Computed values

compound  symmetry  functional  result  experimental value
Mg19O20Ti  No. 65  r2SCAN  calculated density 3.68 g cm⁻³; E_hull (compound itself excluded from the hull) 33 meV atom⁻¹; cohesive energy 5.28 eV/atom  -
GeMoZr  No. 129  a learned potential, on a structure that the potential relaxed and DFT didn't  equilibrium volume V0 from ML force field relaxation only (no DFT relaxation) 17.42 Å³ per atom; ΔEf with both energy and relaxation from an ML potential instead of DFT -0.574 eV/atom; MLP-predicted formation energy with respect to competing phases for a structure relaxed by the MLP only, without DFT 71 meV atom⁻¹  -
Hf6MnOs5  Immm  r2SCAN  formation energy -0.66 eV/atom  -
cadmium metaarsenate  No. 162  G0W0 with the Bethe-Salpeter equation (from r²SCAN)  energy of the lowest-lying direct excitonic state at the G₀W₀+BSE level 5.10 eV; calculated Eb of the optical-gap exciton 0.29 eV  -
perovskite CsCaH3  Pm-3m  G0W0 from r²SCAN (with r²SCAN's spin-orbit coupling added)  calculated G0W0+SOC direct band gap 5.83 eV; calculated Eg,dir − Eg (G0W0+SOC) 0.00 eV  -
tungsten difluoride dioxide  No. 161  r²SCAN+rVV10  compression modulus 20 GPa  -
O3PdSr2  No. 71  r2SCAN  V/N 15.1 Å³ per atom  volume 15.05 Å³/atom (diffraction)
orthorhombic germanium monosulfide  No. 62  rev-vdW-DF2  V/N 20.6 Å³ per atom  volume 20.48 Å³/atom (diffraction)